Computed values

Task: estimate the r2SCAN, at 300 K with vibrations result for tetragonal Hg$_3$BeSe$_4$ (I$\bar{4}$2m).
Answer: volume at 300 K with vibrations by r2SCAN 25.96 Å³ per atom

Q: What does DFT-r2SCAN give for MnFe14Ge (Cmmm)?
A: The energy of formation is 0.00 eV/atom.

Q: What does r2SCAN's bands fitted to HSE06's (with spin-orbit coupling) give for triclinic Cu$_2$InAlSe$_2$S$_2$ (P1)?
A: The band gap of the bands used, in HSE06 with spin-orbit coupling is 1.75 eV.

Q: What does phonons at Γ and the response to a field (r2SCAN+D4) give for orthorhombic GeS?
A: The static permittivity, as AMSET was given it is 17.2 and the polar phonon's effective energy is 36 meV.

Task: estimate the r2SCAN+rVV10 result for tellurobismuthite (Bi$_2$Te$_3$).
Answer: lattice thermal conductivity in its best direction at 300 K by the Boltzmann equation in r2SCAN 2.21 W/(m K)

Q: What does DFT-r2SCAN give for the (0001) surface plane of hexagonal Hf$_3$GaC$_2$ (P6$_3$/mmc)?
A: The surface energy is 2.14 J/m2.

Task: estimate the DFT-r2SCAN result for the (110) surface plane of orthorhombic Na$_2$CuP (Cmcm).
Answer: surface energy 0.53 J/m2

Task: estimate the linear response in PBEsol result for Pt (Fm-3m).
Answer: electron-phonon coupling λ 0.49
In experiments on it, the electron–phonon coupling constant is 0.6 (empirical, from tunnelling, Tc and specific heat).

Q: What does DFT-r2SCAN give for MnP-type RuAs?
A: The density is 9.60 g/cm³, the energy above competing phases is 32 meV/atom, the cohesive energy is 4.89 eV/atom and the states at Fermi level is 0.17 per eV per atom.

Task: estimate the DFT-r2SCAN result for orthorhombic MgSnN$_2$.
Answer: density 5.10 g/cm³, energy above competing phases -111 meV/atom and cohesive energy 4.14 eV/atom

Q: What does DFT-r2SCAN give for hexagonal LaInO$_3$ (P6$_3$cm)?
A: The volume is 15.7 Å³/atom.
When LaInO3 (Pnma) is measured, the volume is 13.97 Å³/atom (295 K, diffraction).

Q: What does r2SCAN+rVV10 give for MgZn4Te5 (I-4m2)?
A: The shear modulus is 22 GPa and the Young's modulus is 56 GPa.